First-principles data

Q: What does mBJ give for defect chalcopyrite HgAl2Se4?
A: The calculated band gap is 2.36 eV.

Task: estimate the GW (G0W0 from PBE) result for ordered Ge0.75Si0.25O2 (space group Immm, no. 71).
Answer: calculated band gap 4.04 eV

Task: estimate the r²SCAN+D3(BJ)-ATM+SOC result for Li2ZrTeO6 (space group R3, no. 146) (-1.6% (0001) biaxial strain).
Answer: volume 10.4 Å³ per atom
Measurements on unstrained Li2ZrTeO6 (R3) find a volume of 10.69 Å³/atom (diffraction).

Task: estimate the revTPSS result for NaBr2F (space group P4/mmm, no. 123) (remark: doubtful; without LO-TO splitting).
Answer: highest-frequency Γ mode without LO–TO splitting 281 1/cm

Task: estimate the PET-OMAD-S (machine-learned potential) result for Zn2HgS2Te (space group P3m1, no. 156).
Answer: E_f -0.43 eV per atom

Task: estimate the PBEsol result for CaTiCo10 (space group P6/mmm, no. 191) (remark: doubtful).
Answer: average DOS within approximately ±0.4 eV of the Fermi level 1.388 states/eV per atom, near-EF spin polarization -64.68 % and maximum spin magnetic moment on a single atom 1.630 Bohr magnetons

Q: What does BLYP give for ordered AlAs0.5Sb0.5 (space group P-4m2, no. 115) (+2% biaxial strain in (001), no Poisson relaxation)?
A: The calculated lowest direct bandgap is 0.726 eV.

Task: estimate the MACE-MPA-0 (machine-learned potential) result for Hf2ZrSnO8 (space group C2/m, no. 12) (remark: without LO-TO splitting).
Answer: highest-frequency Γ mode without LO–TO splitting 642 1/cm

Q: What does PET-OMat-S (machine-learned potential) give for GaAl2N3 (space group P3m1)?
A: The volume is 11.0 Å³ per atom.

Q: What does r2SCAN give for ZnGaAlSe4 (space group I-4, no. 82) (at 1 gigapascals)?
A: The change in cell volume is -2.131 %.

Q: What does MACE-MPA-0 (machine-learned potential) give for Cu2InScO4 (space group P-3m1, no. 164)?
A: The arithmetic mean of the Voigt and Reuss shear moduli is 36.16 GPa, the modulus of elasticity (Hill average) is 98.82 GPa, the elastic constant C11 is 175.5 GPa, the elastic constant C12 is 71.13 GPa, the elastic constant C13 is 85.99 GPa and the elastic constant C33 is 316.1 GPa.

Q: What does PBE give for KHgBr3 (space group R3c, no. 161)?
A: The volumetric mass density is 4.610 g/cc, the avg. NN distance rNN is 2.889 Å, the unit cell dimension a is 7.878 Å, the c is 19.27 Å and the ⟨dNN⟩ (Hg site, 6-fold coordination) is 2.881 Å.

Q: What does PBE+D3(BJ) give for WS2 (space group P6_3/mmc, no. 194) (strained +3% in shear between [11-20] and [0001])?
A: The hole eff. mass (directional harmonic avg.) is 0.634 m_e, the energy difference ΔE with respect to the unstrained lattice is 1.040 meV per atom and the tangential stress is 0.618 GPa.
Measurements on WS2 (single layer, P63/mmc) find a hole mass of 0.4 m_e (monolayer, film, 110 K, ARPES).

Task: estimate the MACE-MPA-0 (machine-learned potential) result for YSc3AlInN6 (space group Pmm2) (-0.8% uniaxial strain along [100]).
Answer: volume 11.8 Å³ per atom

Task: estimate the GW (G0W0 from PBE) result for ordered Si0.875Ge0.125 (space group P-43m, no. 215).
Answer: calculated band gap 0.91 eV

Q: What does PBE give for In4As3P (space group P-43m) (+2.25% uniaxial strain along [001])?
A: The calculated band gap is 0.00 eV.